Calculations on a (11-20) film of PtNiO2 (about 7 Å thick (on the ordered crystal's own axes), with Cr for the outermost Ni) with r²SCAN yield a work function φ of 4.16 eV.

Calculations on lead on the thallium site (Pb_{Tl}) in HCuTlSeO₅ (#11) (1/4 substitution) with r2SCAN+rVV10 (remark: not the ground state; doubtful) yield a calculated largest energy gap near the Fermi level of 0.960 eV.

With r²SCAN, we obtain for Ti₃NiS₆ (#148) a mean atomic volume of 16.9 Å³ per atom. As measured, it has a volume of 16.95 Å³/atom (diffraction).

Calculations on MnPt₂Sn₄ (#166) with GGA-PBEsol yield a mean atomic volume of 20.9 Å³ per atom.

With HSE, we obtain for ScIn₅CN₅ (#1) (far configuration) a calculated largest energy gap near the Fermi level of 0.291 eV, a calculated energy gap between occupied and unoccupied states of 0.000 eV, a total magnetic moment per cell of 2 Bohr magnetons and a largest single-site spin moment (m_max) of 0.602 Bohr magnetons.

Calculations on the (001) surface of TiNb2Ru6Al3 (Immm) (6.5 Å film) with r²SCAN yield a mean nearest-neighbour (NN) spacing of 2.570 Å, a film thickness t from the outermost nuclear positions of 4.483 Å and a minimum atomic pair distance r_min of 2.520 Å.

With r2SCAN-L, we obtain for CaPd₂SiP(100) surface (#107) (film thickness 8.2 Å) a work function φ of 4.08 eV.

With HSE, we obtain for I substituting for At in CaHOAt (C2/m) (1 in 8) a calculated largest energy gap near the Fermi level of 3.703 eV and a calculated energy gap between occupied and unoccupied states of 3.703 eV.

With r²SCAN, we obtain for Sc substituting for Ti (7-fold site) in Ti5Se4 (I4/m) (1 in 15) a substitution energy E_sub of -0.42 eV.

With GGA-PBEsol, we obtain for SrYAgSSe₂ (#63) a θ_D from elastic constants of 269.6 K.

With DFT-LDA, we obtain for Ru₄RhPt₃(110) surface (#99) (film thickness 3.8 Å) a N(E) within ~0.2 eV of E_F of 1.580 states/eV per atom.

Calculations on the (11-20) surface of ZrCuSn (P-6m2) (6.6 Å film) with vdW-DF2 yield a work function φ of 4.05 eV.

With MACE-MPA-0 (machine-learned potential), we obtain for a neutral gallium antisite on the strontium site (Ga_{Sr}) in SrRhAuGa₂ (#129) (30-atom supercell, elemental reference states) a formation energy E_f of 2.18 eV.

With r²SCAN, we obtain for a (001) film of NbRh (about 11 Å thick, with Ta for the outermost Nb) a work function φ of 4.49 eV.

Calculations on Sc₂InN₃(010) surface (#59) (film thickness 4.5 Å) with r²SCAN yield an electron affinity χ of 2.27 eV.

Calculations on La3MnRu5Sb6 (P2) (far pair) with r²SCAN (remark: doubtful: the cell, or its vacuum, may be too small for this result) yield an E(pair) − E(isolated defects) of 0.069 eV.

Calculations on a neutral Sn-on-Si antisite (site 1 of 3) in Sn4Si3Ge5 (P3m1) (36-atom cell, from the pure elements) with PET-OMat-S (machine-learned potential) yield a formation energy E_f of 0.15 eV.

Calculations on the (001) surface of Sc2S3 (Fddd) (5.5 Å film) with GGA-PBEsol yield an ionisation energy of 5.34 eV.

Calculations on manganese on the molybdenum site (Mn_{Mo}) (8-fold site) in TaMo₄ (#139) (1/20 substitution) with PET-OMat-S (machine-learned potential) yield a substitution energy E_sub of 0.64 eV.

With HSE, we obtain for the (10-10) surface of LaAg3In2 (P63/mmc) (12.4 Å film) (remark: doubtful: it includes the strain energy of another functional's geometry) a specific surface energy of 0.86 J/m2.

With HISS, we obtain for Cs₄RuO₄(010) surface (#12) (film thickness 13.2 Å) a largest single-site spin moment (m_max) of 1.193 Bohr magnetons.

Calculations on HfZrTiS3Se3 (R3) with TASK yield a strong optical absorption onset E_onset at 10 μm⁻¹ of 1.591 eV, a reflectance at 589 nm of 37.11 %, a real part of the complex refractive index at 589 nm of 3.814, an imaginary refractive index (589 nm) of 1.041, a real part of the complex refractive index at 193 nm of 1.980 and an imaginary refractive index (193 nm) of 1.542.

With rVV10, we obtain for Ta₂PdSe₆ (#12) a N(E) within ~0.4 eV of E_F of 0.198 states/eV per atom.

Calculations on tellurium on the antimony site (Te_{Sb}) (site 4 of 6) in In₅GaSb₆ (#8) (1/18 substitution) with r²SCAN (remark: doubtful) yield a substitution energy E_sub of -0.16 eV.

With PET-MAD-S 1.6 (machine-learned potential), we obtain for PdSnTe4 (P21/c) a ΔE_f of -0.18 eV/atom.

Calculations on zincblende MgS with HSE (remark: doubtful: the differences between the cells may be largely numerical noise or rounding) yield a bulk modulus B of 64 GPa. In experiments on MgS (Fm-3m), the bulk modulus is 78.9 GPa (powder, high-pressure equation of state).

Calculations on SrPd₂Ge₂(100) surface (#139) (film thickness 8.7 Å) with r²SCAN yield a N(E) within ~0.2 eV of E_F of 0.544 states/eV per atom.

With MACE-MPA-0 (machine-learned potential), we obtain for HfZrCTe(112̄0) surface (#164) (film thickness 7.0 Å) a specific surface energy of 1.43 J/m2.

With DFT-LDA, we obtain for CoNi₂Cu(112̄0) surface (#166) (film thickness 3.7 Å) a N(E) within ~0.2 eV of E_F of 2.883 states/eV per atom and a largest single-site spin moment (m_max) of 0.000 Bohr magnetons.

With HSE, we obtain for Ba₃SrIn₄P₄ (#107) a N(E) within ~0.4 eV of E_F of 0.193 states/eV per atom and a ΔH_mix relative to SrInP (P4/nmm) and BaInP (P4/nmm) of 10.06 meV atom⁻¹.

With r²SCAN, we obtain for sodium on the molybdenum site (Na_{Mo}) (site 1 of 2) in MoN (#194) (doped with 25% sodium) a N(E) within ~0.4 eV of E_F of 0.178 states/eV per atom.

With HSE, we obtain for the (11-20) surface of HfTi3C2N2 (R3m) (6.1 Å film) a N(E) within ~0.2 eV of E_F of 0.382 states/eV per atom.